formula  symmetry  theory  result  observed
TaO  Pm-3m  DFT-r2SCAN  formation energy -2.16 eV/atom  -
BiCuF6  P21/c  DFT-r2SCAN  magnetic moment 0.00 μB/atom  -
VFeB3  No. 63  DFT-PBE  largest atomic moment 0.99 μB; magnetisation 0.00 T; size of the spin polarisation at Fermi level 0.0 %; lead of parallel spins over the best other order -2 meV per magnetic atom  -
Y2O(PO4)F  No. 9  DFT-r2SCAN  magnetic moment 0.00 μB/atom  -
V2H2O  No. 12  DFT-r2SCAN  largest atomic moment 1.69 μB; magnetisation 0.00 T  -
Ba4Mn2Fe2O9  P2  DFT-r2SCAN  volume 15.3 Å³/atom  -
Zr3RhIr2Al3  No. 189  DFT-r2SCAN  density 9.00 g/cm³; cohesive energy 6.27 eV/atom; states at Fermi level 0.533 per eV per atom  -
BaLaMn2O6  No. 148  DFT-r2SCAN  volume 12.5 Å³/atom  -
YbAuSb  P63mc  DFT-r2SCAN  formation energy -0.91 eV/atom  -
KMoSe2  Cmmm  DFT-r2SCAN  volume 27.1 Å³/atom  -
LiInO2  I41/amd  r2SCANh  calculated band gap 3.38 eV  band gap 4.0 eV (tetragonal, powder, UV-vis diffuse reflectance)
Y4Rh7Ge6  No. 12  DFT-r2SCAN  density 8.28 g/cm³; energy above competing phases 56 meV/atom; cohesive energy 5.52 eV/atom; states at Fermi level 0.38 per eV per atom  -
MnTcO3  No. 161  PBE+U  magnetic moment 0.00 μB/atom  -
PbS2O3  P-1  DFT-PBE  density 4.92 g/cm³; energy above competing phases 87 meV/atom; cohesive energy 4.11 eV/atom  PbS2O3 (Pbca): density 5.18 g/cm³ (298 K)
Cs2Hg3Te4  P42/mcm  DFT-r2SCAN  magnetic moment 0.00 μB/atom  -
MgCrF4  No. 9  r2SCAN+U  formation energy -3.25 eV/atom  -